Simulation summary

AuCuSr2 (R3m) was studied in vdW-DF3-opt1, where its V/N equals 31.9 Å³ per atom.

Hg4MgSSeTe3 (Cm) was studied in PET-MAD-S 1.6+D3(BJ) (machine-learned potential), where its bulk modulus B equals 44 GPa.

Within HISS, B1 NY (under biaxial strain of +1.5% in the (001) plane, other dimensions fixed) is found to have a wavenumber of the lowest-lying optical phonon at the Brillouin zone centre (negative if imaginary) of 199.4 cm⁻¹.

Within DFT (PBEsol), Ti3Fe2Zn (P4/mmm) (at 2.5 GPa) (remark: without LO-TO splitting) is found to have an ω_max(Γ) of 354 cm⁻¹.

As4BGa2In (Cm) was studied in DFT (PBEsol), where its V/N equals 21.4 Å³ per atom.

MoS6W (P4cc) was studied in r2SCAN+rVV10 (remark: doubtful: it includes the strain energy of another functional's geometry), where its heat of formation equals -0.46 eV/atom.

Within HSE06 hybrid DFT, AgSbTe2 (Pnma) is found to have a theoretical Eg^dir of 1.374 eV.

Within HSE06 hybrid DFT, GeSn (I2_12_12_1) is found to have a V/N of 28.7 Å³ per atom.

FePt2Ni (P4/mmm) (+0.5% biaxial strain in the (001) plane) was studied in DFT (PBEsol), where its V/N equals 13.2 Å³ per atom.

NTaV2 (C2/m) was studied in MACE-MPA-0 (machine-learned potential), where its wavenumber of the lowest-lying optical phonon at the Brillouin zone centre (negative if imaginary) equals 94.94 cm⁻¹.

SrCuGe2Si (I4mm) was studied in SevenNet-0 (machine-learned potential), where its V/N equals 19.6 Å³ per atom.

Within HSE06 hybrid DFT, MgRh5 (R32) is found to have an elastic stiffness coefficient c33 of 395.5 GPa, an elastic stiffness coefficient c44 of 60.77 GPa, a VRH Poisson's ratio of 0.331, a longitudinal wave speed cL in a polycrystal of 5.648 km s⁻¹, a S-wave velocity of the polycrystalline material of 2.838 km s⁻¹ and a Debye characteristic temperature from elastic data of 394.9 K.

Within vdW-DF3-opt2, hcp Au is found to have an average DOS within approximately ±0.2 eV of the Fermi level of 0.295 states/eV per atom and a mean Fermi velocity ⟨vF⟩ of 13.16 10⁵ m/s.

Within r2SCAN meta-GGA, AlGaN4Sc2 (R3m) (remark: without LO-TO splitting) is found to have an ω_max(Γ) of 729 cm⁻¹.

Within r2SCAN meta-GGA, Pt7Au (Fm-3m) is found to have a V/N of 15.5 Å³ per atom.

Nb3ScZr2 (P-62m) (cell parameters taken from ScHf3Zr2) was studied in DFT (PBEsol), where its average DOS within approximately ±0.2 eV of the Fermi level equals 1.354 states/eV per atom.

Experiment gives Al2GaN3 (alloy, P63mc) a band gap of 4.87 eV (film, optical transmittance and reflectance). Within M06-SX, Al2GaN3 (P6_3mc) is found to have a theoretical Eg^dir of 5.003 eV.

Ga2MgN4Si (I-42m) (at 6 GPa) was studied in PET-OMat-S (machine-learned potential), where its V/N equals 10.9 Å³ per atom.

AgHfPt (I4mm) was studied in MACE-MPA-0 (machine-learned potential), where its elastic stiffness coefficient c44 equals 61.97 GPa and its VRH Poisson's ratio equals 0.345.

Pb2Rb2S3 (C2/m) was studied in HISS, where its CBM effective mass equals 0.79 m0.

Within r2SCAN meta-GGA, CuFO2Sr2 (R-3m) is found to have a V/N of 18.3 Å³ per atom.

Experimentally, BeO (P63mc) at ambient pressure has a thermal conductivity of 2.1 W/(cm K) (ceramic, 98% BeO). BeO (F-43m) (at 4 GPa) was studied in r2SCAN meta-GGA, where its lattice thermal conductivity (κxx + κyy + κzz)/3 at 300 K equals 460.8 W/(m·K) and its orientation-averaged phonon thermal conductivity at 300 K for isotopically pure material equals 474.1 W/(m·K).

AsBCa3O3 (P6_3/mmc) was studied in DFT (PBEsol) (remark: without LO-TO splitting), where its ω_max(Γ) equals 1286 cm⁻¹.

Au5Ca (P6/mmm) was studied in PBEsol+SOC, where its heat of formation equals -0.41 eV/atom.

Measurements on unstrained Bi2Te3 (R-3m) find a smallest direct gap of 0.18 eV. alpha-Bi2Te3 (uniaxially strained by -1.5% along [11-20]) was studied in HSE06+D3(BJ), where its theoretical Eg^dir equals 0.602 eV, its strain energy equals 1.272 meV/atom and its tension-positive uniaxial stress equals -0.846 GPa.

AsBaSb (Cmmm) (at 4.5 GPa) was studied in r2SCAN meta-GGA, where its unit cell dimension a equals 4.260 Å, its b-axis lattice constant equals 19.07 Å, its c-axis length equals 4.375 Å, its crystallographic density Dx equals 6.243 g/cm^3 and its mean NN distance equals 2.952 Å.

Within DFT (PBEsol), HfAlSe (P4/nmm) is found to have a crystallographic density Dx of 8.360 g/cm^3, a mean NN distance of 2.688 Å, a unit cell dimension a of 3.652 Å, a c-axis length of 8.471 Å and a mean bond length between the Hf site and its 9 nearest neighbours of 2.856 Å.

Within r2SCAN meta-GGA, L12 Fe3Pt (Pm-3m) (-2.4% biaxial strain in the (110) plane) is found to have a crystallographic density Dx of 11.55 g/cm^3, a mean NN distance of 2.584 Å, a minimum first-shell coordination distance d_min of Pt of 2.584 Å, a distance from platinum to the furthest atom in its first coordination sphere of 2.760 Å and a perpendicular strain ε⊥ along the (110) normal of 4.236 %.

Within r2SCAN meta-GGA, AgAlTi6 (P-6m2) (remark: doubtful) is found to have a phonon-limited basal-plane resistivity at 300 K of 172.2 micro-ohm cm, a c-axis resistivity due to electron-phonon scattering at 300 K of 197.5 micro-ohm cm, an electron-phonon coupling constant λ of 0.890 and a 300 K electron mean free path of 0.970 nm.

Ir4Fe (R-3m) was studied in PBEsol+SOC, where its average DOS within approximately ±0.2 eV of the Fermi level equals 1.004 states/eV per atom, its highest spin moment of any atom equals 2.512 μ_B and its largest single-atom μ_orb (magnitude) equals 0.099 μ_B.

O6OsRb2Sr (Fm-3m) was studied in r2SCAN meta-GGA (remark: doubtful), where its hole effective mass (harmonic mean over directions) equals 2.960 m0.

Within PET-OMAD-S (machine-learned potential), AgPtPd2 (P4/mmm) is found to have an elastic stiffness coefficient c44 of 94.10 GPa, a VRH Poisson's ratio of 0.362, a longitudinal wave speed cL in a polycrystal of 4.285 km s⁻¹, a S-wave velocity of the polycrystalline material of 1.995 km s⁻¹ and a Debye characteristic temperature from elastic data of 270.8 K.